{"compound": "trigonal TiBaTe3", "space_group": "#156", "method": "r²SCAN", "atomic volume [Å3/atom]": 34}
{"compound": "rhombohedral Sr4Te3", "space_group": "#166", "system": "uniaxial strain ε = -0.8% along [1-100]", "method": "GGA-PBEsol", "atomic volume [Å3/atom]": 39}
{"compound": "orthorhombic AlMn3B4", "space_group": "#47", "system": "+2% isotropic strain within the (001) plane", "method": "LDA", "atomic volume [Å3/atom]": 8}
{"compound": "trigonal Hf3Se2Te4", "space_group": "#164", "method": "r²SCAN+D3(BJ)", "atomic volume [Å3/atom]": 29}
{"compound": "tetragonal Ga2Ir2La", "space_group": "#129", "method": "HSE", "atomic volume [Å3/atom]": 19}
{"compound": "triclinic C10H15N3O8", "space_group": "#1", "system": "pressurized to 2 GPa", "method": "rVV10", "atomic volume [Å3/atom]": 8, "lab value": "C10H15N3O8 (P1) at ambient pressure: volume = 8.78 Å³/atom (291 K, diffraction)"}
{"compound": "Sr2Sc2O5", "space_group": "P4/mmm", "system": "-3% uniaxial strain along [100]", "method": "vdW-DF2", "atomic volume [Å3/atom]": 15}
{"compound": "trigonal Bi2In7", "space_group": "#162", "method": "r²SCAN", "atomic volume [Å3/atom]": 28}
{"compound": "rock-salt BaS", "space_group": "Fm-3m", "system": "+0.8% biaxial strain in the (111) plane", "method": "GGA-PBEsol", "atomic volume [Å3/atom]": 32, "lab value": "unstrained BaS (Fm-3m): volume = 32.58 Å³/atom (diffraction)"}
{"compound": "tetragonal Al5NiCoRu3", "space_group": "#99", "system": "pressurized to 8 GPa", "method": "GGA-PBEsol", "atomic volume [Å3/atom]": 12}
{"compound": "trigonal Pd2PtFe", "space_group": "#156", "system": "↑↑ spin arrangement", "method": "GGA-PBEsol", "atomic volume [Å3/atom]": 14}
{"compound": "trigonal Sn2PbSr3O9", "space_group": "#164", "system": "pressurized to 4 GPa", "method": "GGA-PBEsol", "atomic volume [Å3/atom]": 14}
{"compound": "TaMn4Mo5", "space_group": "P4/mmm", "method": "PET-OMat-S (machine-learned potential)", "atomic volume [Å3/atom]": 14}
{"compound": "Cd4ZnS5", "space_group": "R3m", "system": "+2.4% biaxial strain in the (0001) plane", "method": "Stillinger-Weber (force field)", "atomic volume [Å3/atom]": 25}
{"compound": "ZrPd2O6", "space_group": "P-31m", "method": "MS2", "atomic volume [Å3/atom]": 11}
{"compound": "tetragonal Ni4Mn2NbTa", "space_group": "#123", "system": "uniaxial strain ε = +0.5% along [001]", "method": "r²SCAN", "atomic volume [Å3/atom]": 13}